Simulation summary

| Crystal | Space group | System | Functional | Calculated energy band gap [eV] | expt. |
|---|---|---|---|---|---|
| hexagonal GaMo4C2As | P-6m2 | - | LAK | 0.00 | - |
| orthorhombic NbTa2N3 | Amm2 | - | PBEsol | 0.00 | - |
| trigonal TlKS | P3m1 | - | SCAN+rVV10 | 1.85 | - |
| trigonal VSn3S7Te | P3m1 | in the Sn3ZrS7Te lattice | rVV10+SOC | 0.00 | - |
| Al4SnSiSe2 | I-4 | - | DD-RSH-CAM | 1.46 | - |
| monoclinic AlInB2N4 | Pm | under uniaxial strain of -0.75% in the [001] direction | revPBE0 | 4.32 | - |
| rhombohedral Hg4STe3 | R3m | - | optPBE-vdW | 0.00 | - |
| rhombohedral ZnCd3STe3 | R3m | -3% equibiaxial strain in (11-20) | PBEsol | 0.24 | - |
| monoclinic Ta2AlScO8 | P2/m | - | RS-DDH | 4.33 | - |
| rhombohedral CdSiS3 | R-3 | - | DD-RSH-CAM | 2.52 | - |
| monoclinic BiGa2SbS4 | P2 | - | HSE06 | 0.00 | - |
| tetragonal Ni3CaB | P4mm | - | HSEsol | 0.00 | - |
| Be3CdSeTe3 | R3m | on the lattice of Be3ZnSeTe3 | DD-RSH-CAM | 1.98 | - |
| 1T-HfSe2 | - | -1.2% equibiaxial strain in (0001) | r²SCAN0 | 1.89 | unstrained HfSe2 (CdI2 type, P-3m1): band gap = 1.13 eV (indirect, optical absorption) |
| rhombohedral Nb4Zr | R-3m | - | HSE06 | 0.00 | - |
| tetragonal PbTe3 | P4/mmm | - | HSE06 | 0.00 | - |
| rhombohedral Ga3In4N7 | R3m | - | GW (G0W0@r²SCAN) | 0.70 | - |
| tetragonal Y2O2Te | I4/mmm | -0.8% equibiaxial strain in (110) | HSE06 | 1.70 | - |
| Be2CdZnTe4 | P3m1 | - | MGGAC | 2.24 | - |
| L12 CrPt3 | Pm-3m | - | LDA | 0.00 | - |
| orthorhombic Co2LaB2 | Fddd | - | HSE06 | 0.00 | Co2LaB2 (I4/mmm): band gap = 0 eV (metallic, no gap) |
| tetragonal Zn3CdTe4 | P-4m2 | -0.8% equibiaxial strain in (001) | LDA | 1.07 | - |
| trigonal Al2InP3 | P3m1 | - | rev-vdW-DF2 | 1.26 | - |
| monoclinic CdZn3SSeTe2 | Cm | - | HSE06 | 1.66 | - |